DFT results

* CsCl-type MgPd (space group Pm-3m), +2% biaxial strain in the (001) plane: DFT (PBEsol) mean atomic volume 15.6 Å^3/atom [experiment: unstrained MgPd (Pm-3m): volume 15.19 Å³/atom (diffraction)]
* Cd1 Hg1 S2 (space group R3m): DFT (PBEsol) mean atomic volume 25.1 Å^3/atom